Simulation summary

formula & symmetry & system & method & remark & calculated band gap [eV] & experimental value \\
\hline
tetragonal magnesium boronitride & No. 123 & at 8 gigapascals & r2SCANh & - & 1.25 & - \\
orthorhombic CuGeTe & No. 31 & - & DFT (r2SCAN) & - & 0.00 & - \\
tetragonal Ag$_3$PdTi$_4$ & No. 123 & same cell size and shape as Sc$_4$PdAg$_3$ & hybrid DFT (HSE06) & - & 0.00 & - \\
trigonal Co$_2$BaF$_6$ & No. 162 & uniaxially strained by +0.8% along [11$\bar{2}$0] & PBEsol+DMFT & - & 5.39 & - \\
rhombohedral elemental phosphorus & No. 166 & - & M06-HF & - & 7.26 & P (orthorhombic layered black phosphorus, Cmce): band gap 0.3 eV (electrical measurements) \\
triclinic GaBr$_2$I & No. 2 & at 2 gigapascals & DFT-LDA & - & 2.01 & - \\
TiGe & Pnma & on the lattice of ZrGe & BLYP & - & 0.00 & - \\
monoclinic silicon(IV) oxide & No. 4 & at 16 gigapascals & DFT (PBEsol) & - & 5.89 & SiO2 (hexagonal, P3121) at ambient pressure: band gap 8.9 eV (direct) \\
CaSnF6 & Fm-3m & at 4 GPa & r2SCANh & - & 8.07 & - \\
trigonal ScSiTe$_3$ & No. 162 & - & QSGW & - & 1.64 & - \\
tetragonal Ru$_2$WV$_3$ & No. 123 & - & hybrid DFT (HSE06) & - & 0.00 & - \\
TaMoAu2 & Pmmm & on the lattice of TaMoIr2 & MS1 & - & 0.00 & - \\
monoclinic SnCaAu$_2$Se$_2$Te$_2$ & No. 5 & - & HISS+SOC & doubtful: the cells may differ in a second way, such as a distortion that only some of them made, so their differences needn't come from the stated change & 2.08 & - \\
monoclinic Zn$_4$S$_3$Te & No. 8 & - & GW (G0W0@r2SCAN) & - & 2.20 & - \\
Cs2ScAlTe4 & C2 & - & SOGGA11 & doubtful: it relaxed to a cell whose proportions differ from the given one's by over 8% & 2.10 & - \\
AlInSbBi & Pmm2 & -2.4% biaxial strain in the (010) plane, other dimensions held & DFT (PBEsol) & - & 0.00 & - \\
rhombohedral trinickel carbide & - & uniaxially strained by +1% along [11$\bar{2}$0] & HSEsol & - & 0.00 & - \\
orthorhombic AuMg$_2$Sr & No. 63 & - & hybrid DFT (HSE06) & - & 0.00 & - \\
Na3P & P6/mmm & - & r2SCAN50 & - & 2.68 & - \\
Sc2O & P63mc & - & DFT-LDA & - & 0.00 & - \\
cubic AuCaSrSb & No. 216 & - & DD-r2SCANH & - & 0.85 & - \\
rhombohedral caesium hexachloroantimonate & No. 148 & under biaxial strain of +1.2% in the (0001) plane & WC & - & 1.98 & - \\
Ti2HgBr4 & C2/m & - & DFT-LDA & doubtful: the gap is so narrow that the bands may be crossed or inverted & 0.12 & - \\
orthorhombic W$_2$Mo & No. 67 & - & hybrid DFT (HSE06) & - & 0.00 & - \\